r2SCAN+rVV10 predicts that Cu₃AsTe₄ (I4̄2m) has an E_form of -0.04 eV per atom.
r2SCAN predicts that Ag₂SiS₃ (P2₁/c) has an E_form of -0.47 eV per atom.
r2SCAN+rVV10 predicts that hexagonal Mg₃BN₃ has a volume of 12.3 Å³/atom. In the lab, it shows a volume of 12.46 Å³/atom (diffraction).
r2SCAN gives YNiGa (Pnma) a crystal density of 6.75 g/cm^3, a cohesive energy Ec of 4.53 eV per atom and a N(EF) of 0.599 per eV per atom.